{"formula": "C40 TaGe₂", "experiment": "volume = 15.79 Å³/atom (diffraction)", "xc": "GGA-PBEsol", "volume [Å³ per atom]": 15.8}
{"formula": "KTcO3", "sg": "Cmmm", "xc": "r²SCAN", "density [g/cm³]": 4.87, "energy above competing phases [meV/atom]": 35, "cohesive energy [eV/atom]": 4.89, "states at Fermi level [per eV per atom]": 0.17}
{"formula": "orthorhombic Y₃Bi₅O₈I₈", "sg": "Cmm2", "xc": "r2SCAN+rVV10", "remark": "with spin-orbit coupling", "energy above competing phases [meV/atom]": 46}
{"formula": "trigonal CoAsO₄", "sg": "P3₁21", "xc": "r2SCAN+U", "largest atomic moment [μB]": 2.90, "magnetisation [T]": 0.00, "lead of parallel spins over the best other order [meV per magnetic atom]": -5}